DFT results

* TaMo₂ReS₈ (space group Pmm2), -1% (010) biaxial strain: r2SCAN+D3(BJ) unit-cell edge length a 3.150 Å, b-axis length 12.41 Å, c-axis lattice parameter 5.460 Å, crystallographic density Dx 6.346 g/cc, average nearest-neighbor distance ⟨dNN⟩ 2.394 Å, d_min(S–first shell) 2.386 Å
* cubic calcium zirconate, under 2.5 GPa pressure: DFT-PBEsol unit-cell edge length a 4.081 Å, average nearest-neighbor distance ⟨dNN⟩ 2.209 Å, average Zr-site bond length (6 nearest neighbors) 2.040 Å; vs measured: CaZrO3 (Pm-3m) at ambient pressure: a = 4.02 Å (diffraction)
* Cu₂PbGeSe₄ (space group I4̄): DFT-PBE unit-cell edge length a 5.895 Å, c-axis lattice parameter 12.06 Å, crystallographic density Dx 5.730 g/cc, average nearest-neighbor distance ⟨dNN⟩ 2.522 Å, d_min(Cu–first shell) 2.454 Å, longest Cu–neighbour distance in the first coordination sphere 2.501 Å
* Ta₂WMoC₄ (space group Amm2), +1.5% (010) biaxial strain: DFT-r2SCAN unit-cell edge length a 3.016 Å, b-axis length 5.674 Å, c-axis lattice parameter 10.47 Å, crystallographic density Dx 12.78 g/cc, average nearest-neighbor distance ⟨dNN⟩ 2.212 Å, d_min(C–first shell) 2.199 Å
* K₃Au₃Sb₂ (space group R3̄m), -1.5% strain applied along the [0001] axis: DFT-PBE unit-cell edge length a 6.416 Å, c-axis lattice parameter 21.41 Å, crystallographic density Dx 6.213 g/cc, average nearest-neighbor distance ⟨dNN⟩ 3.046 Å, d_min(Au–first shell) 2.690 Å, longest Au–neighbour distance in the first coordination sphere 2.690 Å; vs measured: unstrained K3Au3Sb2 (R-3m): a = 6.198, c = 21.52 Å (diffraction)
* ilmenite-type manganese titanate: DFT-PBE unit-cell edge length a 5.148 Å, c-axis lattice parameter 14.35 Å, crystallographic density Dx 4.561 g/cc, average nearest-neighbor distance ⟨dNN⟩ 1.937 Å; vs measured: a = 5.126 Å (ilmenite), density = 4.54 g/cm³ (pyrophanite, specific gravity of mineral)
* ZrTiSi₂ (space group Pmmm): DFT-r2SCAN unit-cell edge length a 3.789 Å, b-axis length 3.881 Å, c-axis lattice parameter 4.411 Å, crystallographic density Dx 4.999 g/cc, average nearest-neighbor distance ⟨dNN⟩ 2.712 Å
* Cu₃CoNi₂P₃ (space group Amm2), -1.5% (010) biaxial strain: DFT-PBE unit-cell edge length a 3.475 Å, b-axis length 10.45 Å, c-axis lattice parameter 5.822 Å, crystallographic density Dx 7.226 g/cc, average nearest-neighbor distance ⟨dNN⟩ 2.292 Å, d_min(P–first shell) 2.211 Å